At the PET-MAD-S 1.6 (machine-learned potential) level, ordered Zn$_{0.8}$Hg$_{0.2}$S in R3m shows a K$_0$ of 70 GPa.

At the GGA-PBEsol level, ordered AlAs$_{0.2}$Sb$_{0.8}$ in I$\bar{4}$ (at 1 GPa) (remark: without LO-TO splitting) shows a maximum zone-center phonon frequency (no LO-TO splitting) of 335 cm^-1.

According to LDA, Ga$_2$ZrMg in P4/mmm has a K$_0$ of 101 GPa.

At the MACE-MPA-0 (machine-learned potential) level, Hf4GaSi in I422 (remark: without LO-TO splitting) shows a maximum zone-center phonon frequency (no LO-TO splitting) of 223 cm^-1.

According to HSE, NbWTa$_2$C$_2$ in Pm has a theoretical energy gap of 0.0 eV.

At the MACE-MPA-0 (machine-learned potential) level, Co$_3$CrV$_2$Ta$_6$ in Immm shows a K$_0$ of 223 GPa.

According to r²SCAN, strontium hexafluoroplumbate in P312 has a lowest q = 0 optical phonon frequency ν$_{opt}$ (minus sign if imaginary) of 48.91 cm^-1, an average ε$_∞$ of 2.131, a directionally averaged long-wavelength refractive index of 1.460 and a birefringence Δn (n$_e$ − n$_o$) of 0.030.

According to PET-OMAD-S (machine-learned potential), fluorite CdF2 in Fm-3m has a polycrystalline longitudinal sound velocity of 4.748 km/s, a shear sound speed (polycrystalline) of 2.111 km/s and a Debye temperature from elastic constants of 301.2 K. Experiment gives it a longitudinal speed of sound of 4.838 km/s (fluorite, 295 K, Hill average of single-crystal constants, ultrasonic pulse), a transverse speed of sound of 2.26 km/s (fluorite, 295 K, Hill average of single-crystal constants, ultrasonic pulse) and a Debye temperature of 337 K (fluorite, from elastic constants).

According to WC, Al$_4$AuRu$_3$ in Pmmm (remark: doubtful: it includes the strain energy of another functional's geometry) has a formation energy per atom of -0.7 eV per atom.

At the GFN1-xTB (tight binding) level, Al2Ga3BP6 in Pmm2 shows a lowest q = 0 optical phonon frequency ν$_{opt}$ (minus sign if imaginary) of 62.10 cm^-1.

According to DD-r2SCANH, LuYGe$_2$O$_7$ in C2 (remark: doubtful: the cells may differ in a second way, such as a distortion that only some of them made, so their differences needn't come from the stated change) has a theoretical energy gap of 7.3 eV.

According to r²SCAN, calcia (+5.4% shear strain between [110] and [001]) has a theoretical lowest direct band-gap energy E$_{dir}$ of 4.466 eV. Measurements on unstrained CaO (NaCl structure, Fm-3m) find a smallest direct gap of 6.88 eV (2 K, at X).

At the r2SCAN+D3(BJ)-ATM level, Ba2LaTaO6 in P21/c shows a theoretical energy gap of 4.1 eV.

According to LDA, ordered Ge$_{0.2}$Si$_{0.8}$ in I$\bar{4}$m2 (at 1.5 GPa) has a theoretical energy gap of 0.4 eV. In experiments on Ge0.2Si0.8 (alloy, amorphous), the optical gap is 1.62 eV (film, hydrogenated (a-Si1-xGex:H), glow discharge).

According to EAM (force field), Cu$_2$NiPt in I4/mmm has a Voigt–Reuss–Hill shear modulus of 59.07 GPa, a VRH Young's modulus of 159.8 GPa, a total energy with respect to the P4/mmm structure of -11.09 meV/atom, a Poisson's ratio (Voigt–Reuss–Hill average) of 0.352, a polycrystalline longitudinal sound velocity of 4.383 km/s and a shear sound speed (polycrystalline) of 2.092 km/s.

According to v2-sregTM, γ-nitrogen (N) (at 3 GPa) has a theoretical lowest direct band-gap energy E$_{dir}$ of 6.756 eV. In experiments on N2 (Pa-3), the optical gap is 8.5 eV (film, 6 K, VUV absorption).

At the HSE12s level, Cu$_2$FeSr$_3$O$_6$ in C2/m (remark: doubtful) shows a cell volume per atom of 13 A^3/atom.

At the vdW-DF3-opt2 level, PbAlAg$_4$Sr$_2$Ge$_2$ in C2 (remark: doubtful: it includes the strain energy of another functional's geometry) shows a mixing enthalpy with respect to Imm2 SrAg$_2$PbGe and Imm2 SrAg$_2$AlGe of -6.191 meV/atom.

According to PET-OMAD-S (machine-learned potential), Au5In in P4/mmm has an elastic stiffness c44 of 20.43 GPa and a Poisson's ratio (Voigt–Reuss–Hill average) of 0.447.

According to r²SCAN, ordered Mg$_{0.5}$Cd$_{1.5}$Pd in P6/mmm has a lowest q = 0 optical phonon frequency ν$_{opt}$ (minus sign if imaginary) of -44.58 cm^-1.

According to r²SCAN, Na2CdSiSe4 in I-4 has an a-axis lattice constant of 6.655 Å, a lattice parameter c of 10.05 Å, a density ρ of 3.747 g/cc and an avg. NN distance r$_{NN}$ of 2.483 Å.

At the r²SCAN level, Ag2HgSiSe4 in Pmn21 (on the lattice of Ag2HgSiS4) shows a theoretical lowest direct band-gap energy E$_{dir}$ of 0.917 eV.

According to revPBE0, ordered PbS$_{0.5}$Se$_{0.5}$ in R$\bar{3}$m has a theoretical energy gap of 1.5 eV. Experiment gives PbS0.5Se0.5 (alloy, Fm-3m) a band gap of 0.33 eV (300 K).

At the r²SCAN level, SnMn$_3$Sc$_2$ in C2/m shows an a-axis lattice constant of 8.094 Å, a length of lattice vector b of 4.675 Å, a lattice parameter c of 5.876 Å, a density ρ of 5.578 g/cc, an avg. NN distance r$_{NN}$ of 2.865 Å and a mean interatomic distance between manganese and its 8 nearest neighbouring atoms of 2.888 Å.